According to hybrid DFT (HSE06), the (110) surface of BaMg3 (Fm-3m) (16.5 Å film) (remark: doubtful: it includes the strain energy of another functional's geometry) has a surface energy of 0.51 J/m².
According to LAK, a neutral Mg vacancy (V_Mg) in triclinic Ge2I6Mg (P-1) (36-atom supercell, elemental reference states) (remark: doubtful: it includes the strain energy of another functional's geometry) has a formation energy of 3.70 eV.
At the OFR2 level, the (10-11) surface of hexagonal O3Y2 (P-3m1) (slab thickness = 22.1 Å) shows a calculated band gap of 0.65 eV. In experiments on bulk O3Y2 (cubic, Ia-3), the band gap is 5.6 eV.
At the hybrid DFT (HSE06) level, hexagonal Co2Cu3Ti3 (P-62m) shows a density of states within about 0.2 eV of the Fermi level of 0.327 states/eV per atom.
According to TM, A15 GeNb3 has a volume of 16.8 Å³ per atom. Experiment gives it a volume of 17.25 Å³/atom (diffraction).
According to DFT (r2SCAN), hexagonal Ba6BiGaSb (P-6) has a formation energy of -0.79 eV per atom.
At the DFT (r2SCAN) level, trigonal F2O6P2Sn (P-3) (remark: doubtful: it includes the strain energy of another functional's geometry) shows a formation energy of -2.43 eV per atom.
According to WC, Nb substituting for Ti (Nb_Ti) in orthorhombic MgO5TiZr (Cmc21) (site fraction 1/6) (remark: doubtful: the moment doesn't fit the electron count, so bands are partly filled on this k-mesh) has a net spin moment of the cell of 0.723 μB and a largest spin moment on one atom of 0.233 μB.
According to rev-vdW-DF2, Hf substituting for La in La3Pt3Bi4 (I-43d) (16.7% Hf) has a density of states within about 0.4 eV of the Fermi level of 0.720 states/eV per atom.
At the DFT (r2SCAN) level, a neutral C vacancy (site 1 of 4) in Hf5Ta2C7 (C2/m) (42-atom cell, from the pure elements) shows a formation energy of 1.54 eV.
According to DFT (PBEsol), a (001) film of Ru6Ti5W (slab thickness ca. 13 Å, Miller indices {110} in the underlying cubic lattice, Ir substitution at the outermost Ru positions) has a work function of 4.45 eV.
According to DFT (LDA), a sheet of Pt3NiO8 (R-3m) (2 layers) has an ionization energy of 7.43 eV.
According to hybrid DFT (HSE06), a neutral Hf interstitial in CaHf3N4 (P63/mmc) (48-atom cell) has a density of states within about 0.4 eV of the Fermi level of 0.207 states/eV per atom.
At the DFT (LDA) level, a sheet of monoclinic BrRhTe (P21/m) (4-layer stack) shows an ionization energy of 5.84 eV.
According to DFT (r2SCAN), Bi substituting for Ge (Bi_Ge) (site 2 of 3) in orthorhombic Ge3Nb2Si5W2 (Pmm2) (site fraction 1/6) has a density of states within about 0.4 eV of the Fermi level of 0.264 states/eV per atom.
At the DFT (PBEsol) level, a (001) film of Sc6Ag5Sn (about 7 Å thick ({110} on the underlying cubic axes), with Cu for the outermost Ag) (remark: doubtful) shows a density of states within about 0.2 eV of the Fermi level of 1.249 states/eV per atom.
According to DFT (PBEsol), cubic PV3 (Pm-3n) has a density of states within about 0.4 eV of the Fermi level of 0.800 states/eV per atom.
According to HSE06@PBE, the (11-20) surface of GeS (R3m) (9.4 Å film) has a calculated band gap of 1.06 eV. Measurements on bulk GeS (Pnma) find a band gap of 1.6 eV.
According to hybrid DFT (HSE06), a neutral S vacancy (V_S) (site 3 of 4) in triclinic As2S4Sr (P1) (35-atom supercell, elemental reference states) (remark: doubtful: it includes the strain energy of another functional's geometry) has a formation energy of 0.53 eV.
At the DFT (LDA) level, a sheet of CuGeO3 shows a largest spin moment on one atom of 0.000 μB.
According to DFT (LDA), the (11-20) surface of hexagonal AsC2SiTi4 (P-6m2) (slab thickness = 7.7 Å) has a work function of 3.79 eV.
At the r2SCAN+SOC level, La substituting for Y (La_Y) in orthorhombic Ni3YZn2 (Cmmm) (site fraction 1/6) shows a substitution energy of 0.36 eV.
At the DFT (PBEsol) level, neutral antisite Mn on the Y sublattice (site 4 of 4) in Y4MnGe8 (Pmm2, orthorhombic) (26-atom cell) shows a density of states within about 0.4 eV of the Fermi level of 0.556 states/eV per atom, a spin polarisation near the Fermi level of -11.29 %, a net spin moment of the cell of 7.709 μB and a largest spin moment on one atom of 3.986 μB.
According to hybrid DFT (HSE06), the (100) surface of VOF (Pnma) (10.5 Å film) has a calculated band gap of 3.03 eV.